DFT results

r2SCAN meta-GGA gives Pd2RuSi4 (space group R-3m) a volume of 15 Å^3/atom.

HSE12s gives C2P2O6S2 (space group C2/c) (at 6 GPa) an electron effective mass of 1.10 m_0.

PET-MAD-S 1.6 (machine-learned potential) predicts that BiAsSe3 (space group P21/m) has a volume of 28 Å^3/atom.

r²SCAN+D3(BJ) gives Ga4In2Te5Se (space group Cm) ((010) in-plane biaxial strain of -3%) a volume of 30 Å^3/atom.

PET-OMat-S (machine-learned potential) gives CoFeCrYC (space group Pmmm) a bulk modulus B0 of 140 GPa.

r²SCAN+D3(BJ) predicts that MoReS4 (space group P-3m1) (at 1.5 GPa) has a volumetric strain of -2.834 %.

r2SCAN meta-GGA gives Pt5Mo3 (space group P4/mmm) a volume of 15 Å^3/atom.

rVV10 gives WTe3 (space group Cmcm) (+1.8% shear strain between [001] and [100]) a calculated VBM–CBM gap of 0.0 eV.

HSE06 hybrid DFT gives In3Ag4SbO4S4 (space group I4mm) a D(E) averaged from about 0.4 eV below to about 0.4 eV above EF of 0.161 states/eV per atom.

DFT (PBEsol) predicts that Ni2PtCoSi5 (space group P3m1) has a D(E) averaged from about 0.2 eV below to about 0.2 eV above EF of 0.383 states/eV per atom.

In the lab, Zr3N4 (I-43d) shows a volume of 10.94 Å³/atom (diffraction). SCAN predicts that c-Zr3N4 has a volume of 11 Å^3/atom.

HSE06 hybrid DFT gives Al5IrTi2 (space group C2/m) a D(E) averaged from about 0.2 eV below to about 0.2 eV above EF of 0.341 states/eV per atom, a Voigt–Reuss–Hill shear modulus of 74.37 GPa, a Young's modulus (Voigt–Reuss–Hill average) of 189.7 GPa, a νH of 0.275, a longitudinal wave velocity of the polycrystalline aggregate of 6.460 km/s and a polycrystalline transverse sound velocity of 3.598 km/s.

PET-OMat-S (machine-learned potential) gives BiGaNa (space group C2/m) ([100]–[010] shear strain: +1.2%) (remark: doubtful: it relaxed to a cell whose proportions differ from the given one's by over 8%) a strain energy Es of 0.080 meV atom⁻¹ and a tangential stress of 0.074 GPa.

r2SCAN meta-GGA predicts that Ag3Mn (space group P4/mmm) (remark: doubtful: it includes the strain energy of another functional's geometry) has a ΔHf of 0.1 eV/atom.

r2SCAN meta-GGA gives AlPt7 (space group Fm-3m) (under an applied pressure of 2 GPa) an a of 7.819 Å, a crystallographic density Dx of 19.35 g cm⁻³, a nearest-neighbor distance averaged over all atoms of 2.764 Å, a shortest Pt–X distance (X in the first shell) of 2.764 Å, a maximum first-shell bond length around platinum of 2.764 Å and a volumetric strain of -0.761 %.

HSE06+BSE predicts that Li3SeH (space group Pm-3m) has an exciton binding energy (lowest direct state) of 0.379 eV, a photon energy of the first optically allowed exciton resonance of 4.680 eV and a n(589 nm) with excitonic effects of 2.611.